Calculated properties

YAl15N16 (space group P-42m) by r2SCAN meta-GGA -> cell volume per atom 10.8 Å³/atom
Ba7BiCu4Ir4O24 (space group P1) by HSE06 hybrid DFT -> cell volume per atom 13.3 Å³/atom
PdSc4Ge3O14 (space group R-3m) by r2SCAN meta-GGA -> cell volume per atom 10.2 Å³/atom
ScMn31Si8B12 (space group Pm) by r2SCAN meta-GGA -> cell volume per atom 11.0 Å³/atom
Na2Pt3P (space group P4_332) by r2SCAN meta-GGA -> cell volume per atom 16.1 Å³/atom
K3NaCaCl6 (space group R-3c) by r2SCAN meta-GGA -> cell volume per atom 28.1 Å³/atom
Au (space group R-3m) by r2SCAN+rVV10 -> cell volume per atom 18.2 Å³/atom; vs experiment: Au (Fm-3m): volume 16.88 Å³/atom (293 K, diffraction)
Sr3SnO (space group P63/mmc) by r2SCAN+rVV10 -> cell volume per atom 27.2 Å³/atom
CsSc9Se12 (space group P31m) by r2SCAN meta-GGA -> cell volume per atom 26.9 Å³/atom
ScCo4B4 (space group P2/c) by r2SCAN meta-GGA -> cell volume per atom 9.6 Å³/atom
BeGaAlSbAsTe (space group P3m1) by r2SCAN+rVV10 -> cell volume per atom 24.6 Å³/atom
WTeSe (space group P31c) by rev-vdW-DF2 -> cell volume per atom 24.0 Å³/atom
K2Gd2Y2O3NI5 (space group C2/m) by HSEsol -> cell volume per atom 26.2 Å³/atom
AlCrV2O6 (space group Ibca) by HSE06 hybrid DFT -> cell volume per atom 9.8 Å³/atom
SrCaNd2Ga2O8 (space group P21) by rev-vdW-DF2 -> cell volume per atom 13.0 Å³/atom
Cs2CuAlCl5F (space group P-1) by HSE06 hybrid DFT -> cell volume per atom 37.2 Å³/atom
C36 TaZn2 (space group P63/mmc) by r2SCAN meta-GGA -> cell volume per atom 14.5 Å³/atom
BeCdSi2As4 (space group I-4) by r2SCAN meta-GGA -> cell volume per atom 21.4 Å³/atom
MnP-type RhSb by r2SCAN meta-GGA -> cell volume per atom 18.6 Å³/atom; vs experiment: volume 18.26 Å³/atom (diffraction)
Ti2TlC (space group P63/mmc) by r2SCAN meta-GGA -> cell volume per atom 15.3 Å³/atom
GaNb3O9 (space group Pmc2_1) by r2SCAN meta-GGA -> cell volume per atom 12.1 Å³/atom
Cu2Al (space group P6122) by r2SCAN meta-GGA -> cell volume per atom 12.3 Å³/atom
FeTaO4 (space group P2/c) by HSE06 hybrid DFT -> cell volume per atom 12.3 Å³/atom
BaSr2O3 (space group P-3m1) by r2SCAN meta-GGA -> cell volume per atom 18.5 Å³/atom